First-principles data

When triclinic Gd$_3$AuO$_6$ (space group P-1, triclinic) is calculated with DFT (r2SCAN), the crystallographic density D$_x$ is 9.01 g/cm3, the energy relative to competing phases is -14 meV/atom and the cohesive energy E$_c$ is 6.16 eV per atom. When orthorhombic KHo$_2$CuSe$_4$ (space group Cmcm, orthorhombic) is calculated with DFT (r2SCAN), the crystallographic density D$_x$ is 6.16 g/cm3 and the energy relative to competing phases is -13 meV/atom. We ran DFT (r2SCAN) on the (110) cubic SrRhP surface (space group P2$_1$3, cubic) and found that its surface energy is 1.1 J/m2. When orthorhombic BaSmCuS$_3$ (space group Cmcm, orthorhombic) is calculated with r2SCANh, the crystallographic density D$_x$ is 5.18 g/cm3 and the energy relative to competing phases is -66 meV/atom. We ran DFT (r2SCAN) on D022 VAl$_3$ and found that its crystallographic density D$_x$ is 3.80 g/cm3, its energy relative to competing phases is -107 meV/atom, its cohesive energy E$_c$ is 4.20 eV per atom and its electronic DOS g(E$_F$) is 0.17 per eV per atom. We ran Boltzmann equation in the hybrid HSE06 on FeSi-type OsSi (space group P2$_1$3, cubic) and found that its coherence fraction κ$_C$/κ$_L$ at room temperature (HSE06, BTE) is 0.32 %, its κ$_{ph}$ anisotropy ratio (max/min, 300 K, HSE06-BTE) is 1.00, its HSE06-BTE phonon thermal conductivity at room temperature, minimised over all directions is 21.24 W/m·K, its HSE06 average phonon linewidth-to-frequency ratio at room temperature is 0.5 % and its HSE06-BTE ⟨κ$_l$⟩ at room temperature is 21.24 W/m·K. When Y7Ru2Te2 (space group Imm2) is calculated with hybrid DFT (HSE06), the average volume per atom is 27 A^3/atom. We ran r2SCAN+rVV10 on the (100) surface of cerussite (PbCO$_3$) and found that its surface energy is 0.5 J/m2. We ran an optimally tuned hybrid (PBE-based) on rhombohedral LuAuO$_2$ (space group R-3m, rhombohedral) and found that its SR exact-exchange weight from optimal tuning is 31.9 % and its second central moment of the Wannier function used in the tuning procedure is 1.32 Å². When monoclinic NaMgBO$_3$ (space group C2/m, monoclinic) is calculated with r2SCAN+rVV10, the average volume per atom is 10 A^3/atom. As measured, NaMgBO3 (C2/c) has a volume of 10.02 Å³/atom (295 K, diffraction). When spinel MnSc$_2$Se$_4$ is calculated with DFT (r2SCAN), the bulk modulus B is 64 GPa. When monoclinic InSbS$_4$ (space group P2/m, monoclinic) is calculated with r2SCAN+rVV10, the G is 21 GPa and the elastic modulus (E) is 53 GPa. We ran r2SCAN+U on ilmenite-type NaMnCl$_3$ and found that its heat of formation is -1.8 eV per atom. Experiment gives NaMnCl3 (R-3) a formation enthalpy of -214.5 kcal/mol, or -1.86 eV/atom (298 K, solution calorimetry). We ran DFT (r2SCAN) on orthorhombic Fe$_2$Rh$_5$Si (space group Pbam, orthorhombic) and found that its heat of formation is -0.4 eV per atom. When NiMn2V3(AsO4)6 (space group R3) is calculated with Boltzmann equation in r2SCAN+U (remark: without scattering by spins), the κ$_L$,max/κ$_L$,min at room temperature from the r²SCAN+U phonon BTE is 1.15, the lattice thermal conductivity along the least conductive direction at room temperature (BTE, r2SCAN+U) is 1.91 W/m·K and the average lattice thermal conductivity at room temperature (r2SCAN+U) is 2.01 W/m·K. When trigonal Sc$_2$O$_2$Se (space group P-3m1, trigonal) is calculated with DFT (r2SCAN), the bulk modulus B is 137 GPa. We ran DFT (r2SCAN) on tetragonal Cu$_2$InGaTe$_4$ (space group I-4, tetragonal) and found that its κ$_L$ along a at room temperature (BTE, r2SCAN) is 7.91 W/m·K, its BTE-calculated b-direction phonon thermal conductivity κ$_{ph}$ at room temperature in r2SCAN is 7.91 W/m·K, its phonon thermal conductivity along the c axis at room temperature from r2SCAN Boltzmann transport calculations is 7.64 W/m·K, its thermal-conductivity-weighted median phonon mean free path at room temperature from r2SCAN BTE calculations is 146.0 nm, its average lattice thermal conductivity κ$_L$ at room temperature without isotope scattering (Boltzmann transport equation, r2SCAN) is 7.93 W/m·K and its relative weight of four-phonon processes in the scattering of heat-conducting phonons at room temperature (r2SCAN Boltzmann transport) is 15.0 %. We ran Meep, on r2SCAN+rVV10 on orthorhombic CsHg$_3$Bi (space group Cmcm, orthorhombic) and found that its dense L/S contrast of the mask is 95.1 % and its best focus (BF) difference between two pitches on the photomask is 16.8 nm. When orthorhombic Rb$_2$NiAuO$_4$ (space group Amm2, orthorhombic) is calculated with DFT (r2SCAN), the heat of formation is -1.1 eV per atom. We ran AMSET without the carriers' screening of phonons (r2SCAN's bands fitted to HSE06's, with spin-orbit coupling) on orthorhombic BaZn$_2$As$_2$ and found that its fraction of electron scattering due to polar phonons in the pure crystal at 600 K is 97 %, its n-type power factor anisotropy at 600 K (AMSET, best-axis peak over worst-axis value at the same doping) is 12.3, its AMSET power factor at 600 K and optimal electron doping along the most favourable axis is 25.8 μW/(cm K²), its AMSET n-type conductivity at 600 K for n = 10¹⁹ cm⁻³ is 70 S/cm and its AMSET-calculated mobility at 600 K for an electron concentration of 10¹⁹ cm⁻³ is 44 cm²/(V s). When the (001) tetragonal Ba$_2$PdGa$_7$ surface (space group P4mm, tetragonal) is calculated with DFT (r2SCAN), the surface energy is 0.9 J/m2. When the (001) orthorhombic Sr$_2$Ge surface (space group Pnma, orthorhombic) is calculated with DFT (r2SCAN), the ionization potential (IP) is 2.5 eV. We ran GW (G₀W₀@r2SCAN) on tetragonal Al$_2$CS (space group I-42d, tetragonal) (start: r²SCAN) and found that its calculated bandgap energy is 3.0 eV. When LaCoAl4 (space group Pmma) is calculated with DFT (r2SCAN), the average volume per atom is 18 A^3/atom. As measured, it has a volume of 18.40 Å³/atom (diffraction).